[HSE] WC-type tantalum(IV) carbide, strained +2.25% in shear between [11-20] and [1-100] (remark: without LO-TO splitting): highest optical phonon frequency at Γ = 516 cm⁻¹
[optB86b-vdW] Pt2AgIn in P4/mmm: density of states N(E) averaged over approximately EF ± 0.2 eV = 0.248 states/eV per atom, ⟨vF⟩ = 5.764 10⁵ m/s
[HSE] Mg9InSn2 in P4/mmm, fixed Mg9InGa2 cell: density of states N(E) averaged over approximately EF ± 0.4 eV = 0.311 states/eV per atom
[r2SCAN+D3(BJ)-ATM] tungsten(IV) selenide in P63mc: calculated energy band gap = 1.24 eV; vs expt.: WSe2 (2H, P63/mmc): band gap = 1.2 eV